First-principles data

HSE run on TaCu3Zn2 in No. 123 finished: volume = 13.7 Å³/atom
optB88-vdW run on CsLiH2 in No. 160 finished: volume = 19.7 Å³/atom
SevenNet-l3i5 (machine-learned potential) run on Zr4PdHg in No. 123 finished: volume = 21.4 Å³/atom
HSE run on Al2Se3 in Cc, +2% biaxial strain in the (001) plane finished: volume = 26.3 Å³/atom; vs expt.: unstrained Al2Se3 (Cc): volume = 24.63 Å³/atom (diffraction)